First-principles data

| Formula | Symmetry | Case | expt. | Theory | Remark | Result |
|---|---|---|---|---|---|---|
| SnPtS3Se | P3m1, No. 156 | - | - | optB88-vdW | - | volume 22.4 Å³/atom |
| In3P2Sb | P3m1, No. 156 | - | In3P2Sb (alloy, F-43m): highest zone-centre phonon 295 cm⁻¹ (film, room-temperature Raman scattering) | GGA-PBEsol | without LO-TO splitting | highest zone-center phonon frequency 310 cm-1 |
| 8H-zinc monosulfide | - | (0001) in-plane biaxial strain of -4.5% | - | GGA-PBEsol | - | energy relative to the unstrained cell 42.14 meV/atom; mean in-plane stress, positive in tension -7.949 GPa |
| Ru11Ir | Pmm2 | - | - | SevenNet-l3i5 (machine-learned potential) | - | shear modulus (Hill average) 88.41 GPa; Young's modulus (Hill average) 242.7 GPa; Poisson's ratio (Hill average) 0.373; longitudinal speed of sound in a polycrystal 5.813 km/s; transverse speed of sound in a polycrystal 2.618 km/s; elastic Debye temperature 364.8 K |
| BiSbTe3 | - | nanosheet, +1.5% in-plane biaxial strain | - | r2SCAN+D4 | - | calculated band gap 0.88 eV |
| Zn4HgTe5 | Imm2, No. 44 | fixed Cd4HgTe5 cell | - | GGA-PBE | - | mean distance to the nearest neighbour 2.837 Å; mean distance from the Zn site to its 4 nearest neighbours 2.839 Å |
| KRu4O8 | I4/m | +1% uniaxial strain along [001] | - | SCAN | - | density of states within about 0.4 eV of the Fermi level 0.556 states/eV per atom |
| CaMnO3 | P63/mmc | - | CaMnO3 (perovskite, Pnma): ordered moment 2.7 μB (for Mn, 97% of Mn as Mn4+) | DFT-LDA | not the ground state | largest spin moment on one atom 2.514 μB |
| In2AsP | P-4m2 | -1.2% biaxial strain in the (001) plane | - | GFN1-xTB (tight binding) | without LO-TO splitting | highest zone-center phonon frequency 331 cm-1 |
| Sn3Si5 | P-43m, No. 215 | - | - | GGA-PBEsol | - | hole mass (harmonic mean over directions) 0.158 m_e; shear modulus (Hill average) 41.88 GPa; Young's modulus (Hill average) 104.3 GPa; elastic constant C11 108.7 GPa; elastic constant C12 48.03 GPa |
| PbGeCSi | P3m1, No. 156 | (0001) in-plane biaxial strain of -3.6% | - | B3PW91 | doubtful: the step to a band edge, which was taken from another method's bands, may not hold here | calculated band gap 0.37 eV |
| Pb2SbNbO6 | Amm2 | - | - | GGA-PBEsol | - | longest distance from Nb to its first shell of neighbours 1.924 Å |
| zinc-blende copper monoiodide | - | - | volume 27.74 Å³/atom (diffraction) | GGA-PBEsol | - | volume 26.2 Å³/atom |
| InAlSb2 | P3m1, No. 156 | (0001) in-plane biaxial strain of -1.5% | - | GGA-PBEsol | - | mean electron effective mass 0.04 m_e |
| ZrP5 | Cmcm, No. 63 | - | - | DFT-LDA | - | formation energy -0.50 eV/atom |
| MnFe2Pt3Ni6 | Pmm2, No. 25 | (100) plane strained biaxially by +3.6%, remaining dimensions unchanged | - | LAK | - | calculated band gap 0.00 eV |
| divanadium hydride | I41/amd, No. 141 | (001) in-plane biaxial strain of -3% | - | GGA-PBE | - | density of states within about 0.4 eV of the Fermi level 0.712 states/eV per atom |
| TiSn2S3Se3 | P3m1 | - | - | PBE+D3(BJ) | - | lattice constant a 3.659 Å; lattice constant c 17.57 Å; density 5.041 g/cm³; mean distance to the nearest neighbour 2.579 Å; shortest distance from Ti to its first shell of neighbours 2.451 Å; longest distance from Ti to its first shell of neighbours 2.611 Å |
| HfZr5N6 | Cm, No. 8 | - | - | r²SCAN | doubtful: it includes the strain energy of another functional's geometry | formation energy -1.95 eV/atom |
| GeSi3 | R3m, No. 160 | (0001) in-plane biaxial strain of +1.2% | - | GFN1-xTB (tight binding) | - | volume 22.9 Å³/atom |
| Ba3HfZr2O9 | P4/mmm, No. 123 | - | - | DFT-LDA | - | mean electron effective mass 0.47 m_e |
| WGeSi2O8 | P3 | - | - | r²SCAN | - | density 3.406 g/cm³; mean distance to the nearest neighbour 1.650 Å; lattice constant a 5.164 Å; lattice constant c 9.302 Å; mean distance from the W site to its 4 nearest neighbours 1.908 Å |
| Sc2V2GeSi | P4mm | - | - | WC | - | net magnetic moment 0.14 μB/atom |
| rutile TiO2 | P42/mnm | +2% uniaxial strain along [001], other dimensions held | unstrained TiO2 (rutile, P42/mnm): electronic permittivity 7.33 (low temperature), refractive index 2.616 (at 589 nm, lower of two principal indices) | GGA-PBEsol | - | lowest optical phonon at the zone centre (negative if imaginary) -109.2 cm⁻¹; mean electronic relative permittivity 8.101; long-wavelength refractive index (mean over directions) 2.846 |